DFT results

| Formula | Symmetry | Case | Method | Remark | ω_max(Γ) [1/cm] | experimental value |
|---|---|---|---|---|---|---|
| MgBeO2 | P3m1, trigonal | +1.5% uniaxial strain parallel to [1-100] | DFT-PBEsol | without LO-TO splitting | 842 | - |
| Ni3Sn2Sb2 | Cm, monoclinic | - | SevenNet-0 (machine-learned potential) | without LO-TO splitting | 195 | - |
| GaAl5Sb6 | Pmm2, orthorhombic | - | DFT-PBEsol | without LO-TO splitting | 331 | - |
| SrCd2Sb2 | P-3m1 | - | DFT (LDA) | without LO-TO splitting | 155 | - |
| Lu2Ge2O5 | P-3m1 | - | rVV10 | without LO-TO splitting | 473 | - |
| LiC6 | P6/mmm | +3% biaxial strain in the (0001) plane, other dimensions held | GFN1-xTB (tight binding) | without LO-TO splitting | 1188 | unstrained LiC6 (P6/mmm): highest zone-centre phonon 1595 cm⁻¹ (Raman) |
| WTiO4 | I-4m2, tetragonal | -2% (001) biaxial strain | PET-MAD-S 1.6 (machine-learned potential) | without LO-TO splitting | 719 | - |
| Al2AsSb | P-4m2 | on the lattice of Al2PSb | DFT-PBE | without LO-TO splitting | 375 | - |
| zinc-blende AlAs | F-43m | on the lattice of GaAs | optB88-vdW | without LO-TO splitting | 341 | unstrained AlAs (zinc blende, F-43m): highest zone-centre phonon 363 cm⁻¹ (Raman) |
| Li2YTe2F | Cmmm, orthorhombic | - | PET-MAD-S 1.6 (machine-learned potential) | without LO-TO splitting | 410 | - |
| ordered Sn0.1Si0.9 | Cm, monoclinic | - | PET-OMat-S (machine-learned potential) | without LO-TO splitting | 494 | - |
| Mg2Zn3O5 | Imm2 | - | MACE-MPA-0+D3(BJ) (machine-learned potential) | without LO-TO splitting | 569 | - |
| AgScF4 | R-3m, rhombohedral | - | SevenNet-l3i5 (machine-learned potential) | without LO-TO splitting | 456 | - |
| Sr2MnPtO6 | P4/mmm, tetragonal | - | PET-OMat-S (machine-learned potential) | without LO-TO splitting | 637 | - |
| wurtzite ZnO | P63mc | +3% biaxial strain in the (0001) plane | WC | without LO-TO splitting | 508 | ZnO (P63mc): highest zone-centre phonon 552 cm⁻¹ (the silent B1 mode, at 10 K, by inelastic neutron scattering, on a single crystal) |
| In4S3Se3 | P2/m | - | SevenNet-0+D3(BJ) (machine-learned potential) | without LO-TO splitting | 259 | - |
| Ge2As2S2Te3 | Cm, monoclinic | - | PET-OMat-S (machine-learned potential) | without LO-TO splitting | 330 | - |
| SrAl4 | I4/mmm, tetragonal | -3% uniaxial strain parallel to [001] | PET-MAD-S 1.6 (machine-learned potential) | without LO-TO splitting | 379 | - |
| rock-salt ScN | Fm-3m | - | DFT-PBE | without LO-TO splitting | 285 | ScN (Fm-3m): highest zone-centre phonon 340.7 cm⁻¹ (film, spectroscopic ellipsometry) |
| zinc metastannate | Cm, monoclinic | - | rigid-ion Morse (force field) | doubtful: it relaxed to a cell whose proportions differ from the given one's by over 8%; without LO-TO splitting | 840 | - |
| Hf3Nb3C4 | P3m1 | - | MACE-MPA-0 (machine-learned potential) | without LO-TO splitting | 586 | - |
| LN | R3m, rhombohedral | - | PET-MAD-S 1.6 (machine-learned potential) | without LO-TO splitting | 708 | LiNbO3 (R-3): highest zone-centre phonon 738 cm⁻¹ (powder, Raman scattering) |
| Mg2Zn2STe3 | Pm, monoclinic | - | PET-OMAD-S (machine-learned potential) | without LO-TO splitting | 313 | - |
| TaAg | Cmmm, orthorhombic | - | DFT-PBE | without LO-TO splitting | 157 | - |